Calculations on the (100) surface of SiGe (Pnma, #62) (19.6-Å-thick slab passivated with hydrogen) with HSE06 yield a calculated energy band gap of 1.1 eV. When Si0.5Ge0.5 (alloy, amorphous) is measured, the optical gap is 1.43 eV (film, hydrogenated a-Si,Ge:H, about 50 at.% Ge, magnetron sputtered, Tauc plot).
Calculations on PtNi6 (C2/m) with LDA yield an E_form of 0.0 eV/atom.
Calculations on TaNbSe2Te2 (P-6m2) with PBE (remark: doubtful) yield an average DOS within approximately ±0.4 eV of the Fermi level of 0.786 states/eV per atom.
Calculations on the (111) surface of cuprite (red copper oxide) (film thickness 4.9 Å) with AM05 yield an EA of 4.5 eV. In the lab, Cu2O (cuprite, Pn-3m) shows an electron affinity of 3.2 eV.
With PBE, we obtain for NiCoFe (P3m1, #156) an average DOS within approximately ±0.2 eV of the Fermi level of 1.188 states/eV per atom, an average band velocity magnitude at E_F of 2.523 10⁵ m/s, a spin polarisation in the vicinity of the Fermi level of -67.56 % and a largest local magnetic moment (spin contribution) of 2.418 Bohr magnetons.
With PBEsol, we obtain for the (110) surface of ZrSiO4 (I41/amd) (9.4 Å film) a valence band maximum below the vacuum level of 7.8 eV.
Calculations on a sheet of 1T-stannic selenide (2L) with PBE+D3(BJ) yield a valence band maximum below the vacuum level of 5.9 eV.
With TPSS, we obtain for a sheet of SnZrS4 (P2/m, #10) (layer count 1) an EA of 6.3 eV.
With r2SCAN, we obtain for the (10-10) surface of Pb2SnSi3Ge6 (P31m, #157) (film thickness 6.2 Å) an E_vac − E_F of 4.1 eV.
With PBEsol, we obtain for the (100) surface of BiSrBa (I4/mmm, #139) (film thickness 7.6 Å) an E_vac − E_F of 2.5 eV.
Calculations on the (11-20) surface of ScInAlN3 (P3m1) (9.4 Å film) with PBEsol yield a surface energy of 2.2 J/m².
With PBE+D3(BJ), we obtain for a neutral W interstitial (W_{i}) in MoWO4 (P-6m2, #187) (24-atom simulation cell, with respect to the elemental phases) an energy of formation of 7.0 eV.
With r2SCAN, we obtain for LiNaH4N2 (Fdd2, #43) an average electronic part of the relative permittivity of 2.546 and a direction-averaged n(0) of 1.596.
With LDA, we obtain for Si3C2Ge (I-4m2, #119) an average DOS within approximately ±0.2 eV of the Fermi level of 0.189 states/eV per atom.
Calculations on the (10-10) surface of CsICl2 (R-3m) (5.4 Å film) with r2SCAN yield a valence band maximum below the vacuum level of 6.1 eV.
Calculations on W2CrMoO12 (Imm2) with r2SCAN yield an E_form of -2.0 eV/atom.
Calculations on the (11-20) surface of Zn4MgS5 (R3m, #160) (film thickness 3.9 Å) with LDA+U (remark: doubtful: it includes the strain energy of another functional's geometry) yield a surface energy of 0.5 J/m².
Calculations on the (110) surface of fluorite-type cobalt disilicide (film thickness 5.7 Å) with PBE yield an E_vac − E_F of 4.8 eV. Measurements on CoSi2 (Fm-3m) find a work function of 4.62 eV (polycrystal).
Calculations on the (11-20) surface of Ga5P2As2Sb (R3m, #160) (film thickness 6.1 Å) with PBE+D3 yield a valence band maximum below the vacuum level of 5.1 eV.
Calculations on Ga2CO (P3m1, #156) with MACE-MPA-0 (machine-learned potential) yield a bulk modulus K of 116 GPa.
Calculations on the (111) surface of NiSi2 (nickel disilicide) (Fm-3m, #225) (film thickness 12.4 Å) with PBE (remark: doubtful: it includes the strain energy of another functional's geometry) yield a surface energy of 1.0 J/m².
Calculations on the (0001) surface of hcp cobalt metal (film thickness 5.9 Å) with PBE yield a magnetization M of 1.7 Bohr magnetons per atom.
With PET-OMat-S (machine-learned potential), we obtain for a substitutional Cd impurity at the Zn site (Cd_{Zn}) in cubic Laves phase Zn2Zr (1 out of 16) a substitutional energy of 0.6 eV.
With r²SCAN+D3(BJ), we obtain for the (100) surface of GaSb (I-4m2) (8.2 Å film) (remark: doubtful) an E_vac − E_F of 4.5 eV. Measurements on GaSb (F-43m) find a work function of 4 eV (single crystal, (100) face, p-type).
With PBEsol, we obtain for Zn2CdMgO4 (Pm, #6) a ΔE_mix vs. P3m1 CdZnO2 and P3m1 MgZnO2 of -1.968 meV per atom.
With PBE, we obtain for the (100) surface of GaBP2 (P-4m2, #115) (film thickness 15.8 Å) an EA of 4.6 eV.
Calculations on a neutral Ag interstitial (Ag_{i}) in AgSbBr4 (P2/m, #10) (24-atom simulation cell, with respect to the elemental phases) with PBE+D3(BJ) yield an energy of formation of 1.4 eV.
Calculations on a substitutional Pb impurity at the Ga site (Pb_{Ga}) in zinc-blende gallium monophosphide (F-43m, #216) (1 out of 16) with PBE yield a substitutional energy of 2.3 eV.
With PBEsol, we obtain for the (11-20) surface of CaMgSi (P-6m2) (6.9 Å film) an average DOS within approximately ±0.2 eV of the Fermi level of 0.725 states/eV per atom.
Calculations on Al2AsSb (P3m1, #156) with MACE-MPA-0 (machine-learned potential) yield a G_Hill of 28.73 GPa, a Young's modulus E in the Hill approximation of 74.52 GPa, a second-order elastic constant C11 of 97.29 GPa, a second-order elastic constant C12 of 41.93 GPa, a second-order elastic constant C13 of 38.00 GPa and a second-order elastic constant C33 of 121.1 GPa.
With WC, we obtain for the (11-20) surface of K2PdC2 (P-3m1) (10.4 Å film) (remark: doubtful: it includes the strain energy of another functional's geometry) a surface energy of 0.3 J/m².
Calculations on a sheet of Ga2TeSe with PBEsol+D3(BJ) (remark: doubtful: it includes the strain energy of another functional's geometry) yield a mixing enthalpy ΔH_mix with respect to GaTe and GaSe in the same 2D structure of 12.39 meV per atom.